crystal  space group  case  functional  remark  result  experimental value
Zn₂GaAl₃O₈  R-3m, #166  +1.2% biaxial strain parallel to (0001)  PET-MAD-S 1.6 (machine-learned potential)  -  energy relative to the unstrained cell 3.439 meV/atom; mean in-plane stress, positive in tension 4.684 GPa  -
AgCd₂GaTe₄  I-42m, #121  +1% biaxial strain parallel to (001)  DFT-PBEsol  without LO-TO splitting  top optical phonon 194 cm-1  -
Cu₂Si  Immm, #71  -  vdW-DF2  doubtful: it relaxed to a cell whose proportions differ from the given one's by over 8%  lowest optical phonon at the zone centre (negative if imaginary) -43.40 cm⁻¹  -
BaTe3  P-421m  -  PET-MAD-S 1.6 (machine-learned potential)  -  volume 35.7 Å³/atom  -
Sc₂NbPt₆Ni₃  C2/m, #12  -  SevenNet-l3i5 (machine-learned potential)  -  transverse speed of sound in a polycrystal 2.110 km/s; elastic Debye temperature 286.1 K  -
NbWTiC₃  Amm2, #38  -  DFT-HSE06  -  density of states within about 0.2 eV of the Fermi level 0.436 states/eV per atom  -
Rh₃Al  P4/mbm, #127  fixed Pd₃Al cell  DFT-HSE06  -  calculated band gap 0.00 eV  -
CsTiO₆Cl  P312, #149  -  DFT-r2SCAN  -  static permittivity 12.4  -
EuIrCuZn  R3m, #160  -  DFT-HSE06  -  energy of formation -0.24 eV/atom  -
Ba₂TiSnS₆  R-3, #148  -  DFT-PBEsol  -  energy of formation -1.38 eV/atom  -
GaPOS₃  P1, #1  -2.4% [001] uniaxial strain  vdW-DF  -  volume 22.0 Å³/atom  -
Pb₂TiNbO₆  P4/mmm, #123  +2% biaxial strain parallel to (001), zero out-of-plane strain  AM05  -  density of states within about 0.2 eV of the Fermi level 0.266 states/eV per atom  -
CaTiIr2Ge  I-4m2  -  PET-OMat-S (machine-learned potential)  -  elastic constant C44 32.35 GPa; Poisson's ratio (Hill average) 0.383; longitudinal speed of sound in a polycrystal 4.188 km/s; transverse speed of sound in a polycrystal 1.825 km/s; elastic Debye temperature 230.6 K  -
ordered La₃As₁.₅P₀.₅  Cm, #8  -  r2SCAN+D3(BJ)-ATM  -  density of states within about 0.4 eV of the Fermi level 0.770 states/eV per atom; energy of mixing from La3P2 and La3As2 in the P-3m1 structure 1.635 meV/atom  -
InGa₃NAs₃  Pm, #6  -  SevenNet-0 (machine-learned potential)  -  volume 21.8 Å³/atom  -
HfZr4Se10  P-3m1  +3% uniaxial strain along [11-20]  DFT-HSE06  -  calculated band gap 0.97 eV  -
In₃Al₂P₂Sb₃  R3m, #160  -1.5% [1-100] uniaxial strain  DFT-r2SCAN  -  lattice constant a 4.279 Å; lattice constant c 53.74 Å; density 4.777 g/cm³; mean distance to the nearest neighbour 2.600 Å; shortest distance from In to its first shell of neighbours 2.559 Å; longest distance from In to its first shell of neighbours 2.800 Å  -
Ga₃AsSb₂  P3m1, #156  -  DFT (LDA)  -  volume 25.9 Å³/atom  -
Si₅C  P3m1, #156  +1.6% biaxial strain parallel to (0001), zero out-of-plane strain  DFT-HSE06  -  lowest optical phonon at the zone centre (negative if imaginary) 111.1 cm⁻¹  -
HfTiSe₂Te₂  P3m1, #156  -  r2SCAN+D3(BJ)  -  volume 26.3 Å³/atom  -
aluminium diboride  P6/mmm, #191  uniaxial [11-20] strain of +2.4%, laterally clamped  DFT-HSE06  -  lowest optical phonon at the zone centre (negative if imaginary) 269.7 cm⁻¹  -
SO3  P21/c  +1% biaxial strain in the (010) plane  HSE06+D3(BJ)  -  calculated smallest direct gap 7.846 eV  -
GaAl₃SeTe₅  Pm, #6  -  rVV10  without LO-TO splitting  top optical phonon 392 cm-1  -
orthorhombic perovskite yttrium indate  -  -  DFT-PBEsol  -  static permittivity 37.4  YInO3 (P63cm): static permittivity = 10 (295 K, impedance spectroscopy)
TaNbCuNi  P4mm, #99  -  DFT-HSE06  -  density of states within about 0.2 eV of the Fermi level 0.370 states/eV per atom; mean Fermi velocity 4.444 10⁵ m/s  -
BaAgAu₂Ga  I-4m2, #119  -  r2SCAN+D3(BJ)-ATM+SOC  -  energy of formation -0.48 eV/atom  -
Rb2CaCl2I2  I4/mmm  at 6 GPa  MACE-MPA-0 (machine-learned potential)  -  volume 31.5 Å³/atom  -
Cu2Au3Sn  C2/m  -  DFT-PBEsol  -  bulk modulus 104 GPa  -
ZrSnO₄  Cmmm, #65  pressurized to 4 GPa  DFT-PBEsol  -  calculated smallest direct gap 2.322 eV  -
sodium tellurate(VI)  I-42m, #121  -  DFT-r2SCAN  -  lowest optical phonon at the zone centre (negative if imaginary) 118.8 cm⁻¹; mean electronic relative permittivity 2.245; long-wavelength refractive index (mean over directions) 1.498; birefringence (extraordinary less ordinary index) 0.012  -
HgGa2Se4  P-42m  -  PET-OMat-S (machine-learned potential)  -  lowest optical phonon at the zone centre (negative if imaginary) 38.83 cm⁻¹  -
GaAlAs2  P21/m  -  PET-MAD-S 1.6+D3(BJ) (machine-learned potential)  -  volume 22.9 Å³/atom  -